| Formula | Symmetry | Case | measured | Theory | Remark | Result |
|---|---|---|---|---|---|---|
| Co<sub>3</sub>Ni<sub>4</sub>Pd | R3m | point defect Cu<sub>Ni</sub> (site 2 of 4), 25% Cu | - | DFT (LDA) | - | electronic DOS in a window of about ±0.4 eV centered on the Fermi energy 1.215 states/eV per atom; spin polarisation of the electronic states near the Fermi level -52.52 %; total magnetic moment per cell 6.752 μ_B; largest atomic spin magnetic moment 1.691 μ_B |
| Ba<sub>2</sub>CuIr | R3m | neutral point defect V<sub>Cu</sub>, 28-atom cell | - | DFT-PBEsol | - | electronic DOS in a window of about ±0.4 eV centered on the Fermi energy 0.673 states/eV per atom |
| As<sub>2</sub>La<sub>2</sub>Rh | P6<sub>3</sub>/mmc | (11-20) facet, 8.5 Å film | - | r²SCAN+rVV10 | - | theoretical VBM–CBM gap 0.00 eV |
| Ag<sub>2</sub>AlHgSc<sub>4</sub> | C2/m | - | - | PET-MAD-S 1.6 (machine-learned potential) | - | average volume per atom 20.3 A^3/atom |
| BPd<sub>2</sub> | Pnnm | (110) facet, 3.5 Å film | - | DFT (r2SCAN) | - | theoretical VBM–CBM gap 0.00 eV |
| Ag<sub>3</sub>AuIn<sub>8</sub> | Pm-3m | (111) facet, 11.4 Å film | - | DFT (r2SCAN) | doubtful | electronic DOS in a window of about ±0.2 eV centered on the Fermi energy 0.279 states/eV per atom |
| As<sub>2</sub>In<sub>4</sub>PSb | P-42m | neutral point defect As<sub>P</sub>, 32-atom cell, from the pure elements | - | hybrid DFT (HSE06) | doubtful: it includes the strain energy of another functional's geometry | energy of formation -0.18 eV |
| Ag2CuSnTe4 | I-42m | neutral H interstitial, 32-atom cell | - | DFT-PBEsol | - | electronic DOS in a window of about ±0.4 eV centered on the Fermi energy 0.351 states/eV per atom |
| InSc<sub>2</sub>Si<sub>2</sub> | P4/mbm | - | - | DFT-PBEsol | - | E<sub>f</sub> -0.66 eV per atom |
| MoTa<sub>4</sub> | - | (100)-oriented film, about 11 Å thick ({210} on the underlying cubic axes) | - | DFT (r2SCAN) | - | electronic DOS in a window of about ±0.2 eV centered on the Fermi energy 0.963 states/eV per atom |
| rutile SnO2 | P42/mnm | - | volume = 11.92 Å³/atom (diffraction) | rigid-ion Morse (force field) | - | average volume per atom 12.0 A^3/atom |
| In<sub>5</sub>Ir<sub>2</sub> | - | (001)-oriented film, about 11 Å thick | - | DFT-PBEsol | - | lattice constant a 5.245 Å; b-axis lattice constant 14.21 Å; nearest-neighbor distance averaged over all atoms 2.642 Å; thickness between the outermost atoms 10.88 Å |